1. C4SiTa2Ti in P2/m, on the lattice of TiAlTa2C4: DFT-PBEsol ρ(300 K) 22.6 μΩ cm
2. NaAg2AlF6 in Fm-3m: DFT-r2SCAN formation energy per atom -2.65 eV per atom
3. S6TiVZr in Cm, on the lattice of ZrTiSnS6: r2SCAN+D3(BJ) average distance from each atom to its closest neighbor 2.407 angstrom, mean V-site bond distance (CN = 6) 2.427 angstrom
4. BaSrRh4Ge2As2 in Amm2: PET-OMAD-S (machine-learned potential) Hill-averaged shear modulus G_H 34.86 GPa, modulus of elasticity (Hill average) 88.48 GPa, maximum phonon frequency at Γ (simulation cell) 250.8 cm^-1, formation energy referenced to the I4mm phases of BaRh2GeAs and SrRh2GeAs 15.57 meV/atom, ν_VRH 0.269, speed of sound (longitudinal, polycrystalline) 3.761 km/s
5. ZrRuTe in F-43m, +0.8% uniaxial strain along [111]: DFT-PBEsol lowest ω_opt(Γ) (< 0 if imaginary) 182.9 cm^-1
6. LaLuAg2Cu2Zn6 in Imm2, +0.8% biaxial strain in the (010) plane: DFT-PBEsol lowest ω_opt(Γ) (< 0 if imaginary) 52.65 cm^-1
7. BGa2InSb4 in R3m: DFT-PBEsol lowest ω_opt(Γ) (< 0 if imaginary) 29.63 cm^-1
8. NiW in Pmma: RPA@r2SCAN (remark: doubtful: it includes the strain energy of another functional's geometry) formation energy per atom 0.10 eV per atom
9. AuZn4Zr in P6/mmm: DFT-PBEsol bulk modulus B_0 123 GPa
10. AlC4HfZr2 in Pmmm: DFT-r2SCAN unit cell dimension a 3.275 angstrom, b-axis length 4.614 angstrom, cell parameter along the c axis 6.510 angstrom, mass density 7.358 g/cm3, average distance from each atom to its closest neighbor 2.297 angstrom
11. AgHgInSe3 in Cm: DFT-PBEsol (remark: doubtful: two programs disagree under PBEsol) average lattice thermal conductivity at 300 K 0.900 W m-1 K-1, directionally averaged lattice thermal conductivity at 300 K without isotope scattering 0.901 W m-1 K-1
12. PPd5Zn in P4/mmm: DFT-HSE06 formation energy per atom -0.66 eV per atom
13. Ga2O5Zn2 in R3m, +1.5% biaxial strain in the (10-10) plane: DFT-PBEsol lowest ω_opt(Γ) (< 0 if imaginary) 63.86 cm^-1
14. InNb2S8Sc in P2: MACE-MPA-0+D3(BJ) (machine-learned potential) elastic-constant Debye temperature T_D 344.9 K
15. La4Pt4SbP3 in Imm2, on the lattice of La4Pt4SbAs3: MACE-MPA-0 (machine-learned potential) lowest ω_opt(Γ) (< 0 if imaginary) 36.47 cm^-1
16. MgBeGe2P4 in I-4, -1% biaxial strain in the (110) plane: DFT-HSE06 mean atomic volume 19.4 Å³ per atom
17. WNbCSi in Pmm2: DFT-PBEsol formation energy per atom -0.11 eV per atom
18. lutetium trifluoride in Pm-3m, started as R-3c: r2SCAN+D3(BJ)-ATM ΔE relative to Pm-3m 0.00 meV/atom
19. BiBr3 in C2/m: r2SCAN+rVV10 computed lowest direct bandgap 3.032 eV
20. Al3B4N7 in R3m, at 10 GPa: DFT-r2SCAN lowest ω_opt(Γ) (< 0 if imaginary) 115.2 cm^-1, average lattice thermal conductivity at 300 K 71.89 W m-1 K-1, κ_ph(300 K) perpendicular to the c axis 77.59 W m-1 K-1, lattice thermal conductivity κ_L along c at 300 K 60.48 W m-1 K-1, directionally averaged lattice thermal conductivity at 300 K without isotope scattering 74.31 W m-1 K-1
21. cubic perovskite strontium metasilicate, +3% uniaxial strain along [110]: DFT-r2SCAN mean atomic volume 10.0 Å³ per atom [experiment: unstrained SrSiO3 (C2/c): volume 14.87 Å³/atom (293 K, diffraction)]
22. HSeTl in Pm: DFT (LDA) (remark: doubtful: the gap is so narrow that the bands may be inverted) harmonic average of the effective mass of holes over crystal directions 0.198 m_e
23. Rb2Cd2F4BrCl in I4mm: DFT-PBEsol Hill-averaged shear modulus G_H 9.14 GPa, modulus of elasticity (Hill average) 24.99 GPa, maximum phonon frequency at Γ (simulation cell) 412.6 cm^-1, formation energy referenced to the P4mm phases of RbCdF2Cl and RbCdF2Br 2.486 meV/atom, ν_VRH 0.367, speed of sound (longitudinal, polycrystalline) 3.230 km/s
24. Ge7SiSn4 in P3m1, -3% biaxial strain in the (0001) plane: DFT-HSE06 mean atomic volume 25.3 Å³ per atom
25. Ge3S5Se in Cm, +3% biaxial strain in the (001) plane, other dimensions held: vdW-DF3-opt2 computed band gap 0.23 eV
26. BInSb2 in R3m: DFT-HSE06 electronic density of states near the Fermi level (within about 0.2 eV) 0.267 states/eV per atom
27. LiCaCO3F in P-6m2: GW (G0W0@r2SCAN) computed lowest direct bandgap 6.796 eV
28. HgZn3O4 in P-4m2: BLYP (remark: without LO-TO splitting) ω_max(Γ) 475 cm^-1
29. CTi6 in P-31m: r2SCAN+rVV10 (remark: doubtful: it includes the strain energy of another functional's geometry) formation energy per atom -0.27 eV per atom
30. ScTiNi4Al2 in P4/mmm: DFT-PBEsol mean atomic volume 12.9 Å³ per atom
31. MoSi6Zr2 in C222: vdW-DF2 electronic density of states near the Fermi level (within about 0.2 eV) 0.277 states/eV per atom
32. AgCuIn2Se2Te2 in P1: DFT-r2SCAN mass density 5.813 g/cm3, average distance from each atom to its closest neighbor 2.548 angstrom, unit cell dimension a 6.142 angstrom, b-axis length 6.151 angstrom, cell parameter along the c axis 7.503 angstrom, mean In-site bond distance (CN = 4) 2.724 angstrom